1. orthorhombic CoNi2Cu (Cmmm): EAM (force field) incompressibility 168 GPa
2. orthorhombic Fe2IrPd3Ni2 (Pmmm): MACE-MPA-0 (machine-learned potential) incompressibility 187 GPa
3. orthorhombic Pt2GaSb (Pmn21): SevenNet-0 (machine-learned potential) incompressibility 124 GPa
4. tetragonal NbP (I41md): AM05 incompressibility 206 GPa [experimental value: bulk modulus 207 GPa (synchrotron XRD in a diamond anvil cell)]
5. orthorhombic LuSbO4 (P21212): SevenNet-0+D3(BJ) (machine-learned potential) incompressibility 159 GPa
6. monoclinic BaLuAl4Ge4 (P2/m): SevenNet-0 (machine-learned potential) incompressibility 56 GPa
7. monoclinic CoPd2NiGe4 (Pm): MACE-MPA-0 (machine-learned potential) incompressibility 126 GPa
8. Si3C2Ge (P3m1): PET-MAD-S 1.6 (machine-learned potential) incompressibility 148 GPa
9. Pt2Si (Fm-3m): PBE incompressibility 209 GPa
10. Ta3Hf2C5 (C2/m): SevenNet-0 (machine-learned potential) incompressibility 303 GPa
11. tetragonal TaZr2P3 (I4/mmm): PBEsol incompressibility 162 GPa
12. monoclinic Hf2TiNbO8 (P2/m): SevenNet-l3i5 (machine-learned potential) incompressibility 213 GPa
13. tetragonal Zr2NbMo2C5 (I4/mmm): PET-MAD-S 1.6 (machine-learned potential) incompressibility 253 GPa
14. tetragonal InBN2 (P-4m2): LDA incompressibility 229 GPa
15. trigonal SnPb3C2Ge2 (P3m1): PET-OMat-S (machine-learned potential) incompressibility 49 GPa
16. W: CHGNet 0.3.0 (machine-learned potential) incompressibility 264 GPa [experimental value: bulk modulus 308 GPa (bcc)]